DFT results

crystal & space group & case & theory & remark & result & measured \\
\hline
Zr6GaSn & P-6m2 & - & PET-OMat-S (machine-learned potential) & without LO-TO splitting & highest zone-center phonon 209 cm⁻¹ & - \\
ordered AlAs$_{0.5}$Sb$_{0.5}$ & R3m & +2.4% isotropic strain within the (10$\bar{1}$0) plane & MACE-MPA-0+D3(BJ) (machine-learned potential) & - & lowest optical phonon at the zone centre (negative if imaginary) 61.31 cm⁻¹ & - \\
Mn2NF & R-3m & - & PBE & not the ground state & magnetic moment 1.50 μB per atom & - \\
strontium zirconium titanium oxide (Sr$_{4}$ZrTi$_{3}$O$_{12}$) & Pmmm & P = 2 GPa & r²SCAN & - & calculated band gap 2.53 eV & - \\
Cd2SSe & P3m1 & at 2 GPa & PBEsol & without LO-TO splitting & highest zone-center phonon 277 cm⁻¹ & - \\
Co$_{3}$Pt$_{3}$Ni$_{2}$ intermetallic & Pmm2 & - & LAK & - & magnetic moment 1.12 μB per atom & - \\
CaSrSn2O6 & I-42m & - & r2SCAN+rVV10 & - & volume 12.8 Å³ per atom & - \\
Sb$_{4}$S$_{4}$BrI$_{3}$ & Pm & - & r2SCAN+D3(BJ) & doubtful: it includes the strain energy of another functional's geometry & formation energy -0.55 eV per atom & - \\
GeSb$_{2}$Te$_{4}$ & R$\bar{3}$m & uniaxially strained by +2% along [1$\bar{1}$00], zero transverse strain & PBEsol & doubtful & density of states within about 0.2 eV of the Fermi level 0.330 states/eV per atom & - \\
ZrSi$_{4}$C$_{5}$ & P3m1 & - & PBE0@PBE & - & calculated smallest direct gap 2.161 eV & - \\
RbAu intermetallic & Pm$\bar{3}$m & -1.5% isotropic strain within the (001) plane & MACE-MPA-0 (machine-learned potential) & - & volume 35.8 Å³ per atom & unstrained RbAu (Pm-3m): volume 34.64 Å³/atom (diffraction) \\
chromium platinum cobalt oxide (CrPt$_{2}$CoO$_{4}$) & C2/m & +0.75% isotropic strain within the (001) plane & PBEsol & - & largest spin moment on one atom 2.654 μB; mean in-plane stress, positive in tension 3.180 GPa & - \\
PtCuTi intermetallic & F$\bar{4}$3m & - & MACE-MPA-0 (machine-learned potential) & doubtful: the cell is unstable against strain in DFT & elastic constant C11 125.4 GPa; elastic constant C12 136.1 GPa; elastic constant C44 -70.10 GPa & - \\
Fe2GaSb & P21 & -2.4% biaxial strain in the (001) plane & PBE & - & magnetic moment 0.60 μB per atom & - \\
zinc-blende CdO & - & - & PBEsol+U & - & volume 16.3 Å³ per atom & CdO (Fm-3m): volume 12.95 Å³/atom (diffraction) \\
wurtzite AlSb & - & (0001) plane strained biaxially by +2.4%, remaining dimensions unchanged & WC & - & calculated band gap 0.66 eV & unstrained AlSb (F-43m): band gap 1.6 eV \\
magnesium oxide (MgO) & - & uniaxially strained by -0.75% along [110] & PBE & without LO-TO splitting & highest zone-center phonon 384 cm⁻¹ & unstrained MgO (rocksalt, Fm-3m): highest zone-centre phonon 401 cm⁻¹ (powder, IR absorption) \\
WMoS$_{2}$Te$_{2}$ & P3m1 & - & optB86b-vdW & - & volume 21.5 Å³ per atom & - \\
scandium gallium aluminum nitride (ScGaAl$_{2}$N$_{4}$) & P3m1 & - & MACE-MPA-0 (machine-learned potential) & without LO-TO splitting & highest zone-center phonon 779 cm⁻¹ & - \\
TaWMo intermetallic & Fmm2 & - & EAM (force field) & - & volume 16.4 Å³ per atom & - \\
LaLuO3 & P3m1 & - & GW (G₀W₀@PBE) & doubtful & calculated band gap 5.34 eV & LaLuO3 (Pnma): optical gap 5.6 eV (at an unstated temperature, on a single crystal) \\
barium titanium oxide (BaTiO$_{3}$) & Amm2 & uniaxially strained by +1% along [010] & rigid-ion Morse (force field) & doubtful & volume 12.9 Å³ per atom & unstrained BaTiO3 (Amm2): volume 12.87 Å³/atom (diffraction) \\
SnSi3 & P3m1 & +0.8% biaxial strain in the (0001) plane & revPBE & - & volume 24.6 Å³ per atom & - \\
α-MnAs & P6$_{3}$/mmc & - & PBE & - & density of states within about 0.2 eV of the Fermi level 0.676 states/eV per atom; mean Fermi velocity 3.472 10⁵ m/s; spin polarisation near the Fermi level -20.25 %; largest spin moment on one atom 2.898 μB & ordered moment 3.4 μB (NiAs type, for Mn) \\